L10 FePt (space group P4/mmm), at 6 GPa by OFR2 → magnetization M 1.62 Bohr magnetons per atom; vs experiment: FePt (P4/mmm) at ambient pressure: net moment = 1.7 μB/atom
La3YLu2Se3S3 (space group Cm, no. 8) by PET-MAD-S 1.6 (machine-learned potential) → transverse sound velocity vt of the polycrystalline aggregate 2.360 km/s, Debye temperature from elastic wave velocities 271.1 K
CaPtP (space group P63/mmc, no. 194) by hybrid DFT (HSE06) → N(E) within ~0.2 eV of EF 0.365 states/eV per atom
Zn6TiO8 (space group Fm-3m, no. 225) by PBEsol+U → cell volume per atom 10.4 A^3/atom
ScCoIr2B2 (space group Cccm, no. 66), (010)-plane biaxial strain: +2% by GAM → N(E) within ~0.4 eV of EF 0.507 states/eV per atom, E_strain 12.37 meV atom⁻¹, mean in-plane stress (negative in compression) 8.286 GPa
CaLa2AgAl3Ge2 (space group Amm2, no. 38) by DFT-PBEsol → lowest zone-centre optic mode frequency (negative when imaginary) 78.64 cm-1, electron-phonon coupling constant λ 0.589, electron mean free path at 300 K 3.442 nm
Ba2TlSbO6 (space group I4/m, no. 87), at 4 gigapascals by DFT (r2SCAN) → cell volume per atom 14.5 A^3/atom
NbVRh4Sn2 (space group Cmmm, no. 65) by DFT-PBEsol (remark: not the ground state) → formation energy per atom -0.46 eV atom⁻¹
MgSc3Mn2 (space group P4/mmm) by hybrid DFT (HSE06) (remark: doubtful: it relaxed to a cell whose proportions differ from the given one's by over 8%; without LO-TO splitting) → highest Γ-point phonon frequency 255 cm-1
YTiInAl (space group P4mm, no. 99) by DFT-PBEsol (remark: not the ground state) → cell volume per atom 20.6 A^3/atom
Ti4SnGeAs2Te4 (space group I-42m) by DFT (LDA) → cell volume per atom 19.5 A^3/atom
Sc2HfCdC (space group P4/mmm) by DFT-PBEsol → formation energy per atom -0.51 eV atom⁻¹
Ta5NbN10 (space group Amm2, no. 38) by DFT (r2SCAN) → average ε∞ 9.851, long-wavelength refractive index n∞ averaged over polarisation directions 3.139
Ba2Ac2O4IBr (space group Amm2, no. 38) by BEEF-vdW → cell volume per atom 27.6 A^3/atom
PbZn4Se3Te2 (space group R3m, no. 160) by N12 → calculated E_gap 0.00 eV
TiWPtAl3 (space group Amm2, no. 38), uniaxial strain ε = -3% along [010] by PBEsol+DMFT → largest screened d-shell local moment in the paramagnetic phase 0.104 μ_B, max. instantaneous d moment 1.600 μ_B, mass enhancement factor 1.079
Hf2SiGeO8 (space group I-4m2, no. 119) by hybrid DFT (HSE06) → calculated E_gap 6.89 eV
Mg2Pt3Si (space group R-3m) by revTPSS → calculated E_gap 0.00 eV
HfZrBi (space group I4/mmm, no. 139) by hybrid DFT (HSE06) (remark: without LO-TO splitting) → highest Γ-point phonon frequency 261 cm-1
Sr2TeI2 (space group P-3m1, no. 164), (0001)-plane biaxial strain: +2% by r2SCAN+D3(BJ) → cell volume per atom 43.0 A^3/atom
Mg6AuZn (space group I4/mmm, no. 139) by PET-OMat-S (machine-learned potential) (remark: without LO-TO splitting) → highest Γ-point phonon frequency 235 cm-1
FeSi-type manganese monosilicide, biaxially strained by +2.25% in the (001) plane, cell otherwise fixed by PBEsol+DMFT → calculated E_gap 0.00 eV; vs experiment: unstrained MnSi (P213): band gap = 0 eV (a metal, no gap)
Tl3TaTe4 (space group I-43m) by PET-OMat-S (machine-learned potential) (remark: without LO-TO splitting) → highest Γ-point phonon frequency 210 cm-1
Hf2NbCN2 (space group Imm2, no. 44) by SevenNet-l3i5 (machine-learned potential) → lowest zone-centre optic mode frequency (negative when imaginary) 107.3 cm-1
Y2AsN (space group P4/mmm, no. 123) by optB88-vdW → formation energy per atom -1.36 eV atom⁻¹
MgLu2SiO6 (space group I4/m, no. 87) by DFT-PBEsol (remark: without LO-TO splitting) → highest Γ-point phonon frequency 811 cm-1
SrYAl4 (space group F-43m, no. 216) by DFT-PBEsol → N(E) within ~0.2 eV of EF 0.573 states/eV per atom, VRH shear modulus G 50.70 GPa, E_VRH 121.5 GPa, single-crystal elastic constant C11 136.7 GPa, single-crystal elastic constant C12 32.19 GPa, single-crystal elastic constant C44 49.69 GPa
HgBeZn2S2Se2 (space group P2, no. 3) by DFT-PBEsol → vL (polycrystal) 4.398 km/s, transverse sound velocity vt of the polycrystalline aggregate 2.273 km/s, Debye temperature from elastic wave velocities 276.1 K
BaS2 (space group I4/mcm) by DD-r2SCANH → calculated E_gap 3.01 eV; vs experiment: BaS2 (C2/c): optical gap = 2.7 eV (give or take 0.1, taken as an indirect gap, at room temperature, from a Tauc plot of transmittance, on a polycrystalline film)
MgCd4ZnS6 (space group P3m1) by GLLB-SC → hole effective mass (harmonic mean over directions) 0.544 m₀
dititanium nitride (space group Cmcm, no. 63) by SCAN → N(E) within ~0.2 eV of EF 0.446 states/eV per atom
NaScTi2O6 (space group R3) by DFT (r2SCAN) (remark: doubtful) → electron effective mass m* 1.70 m₀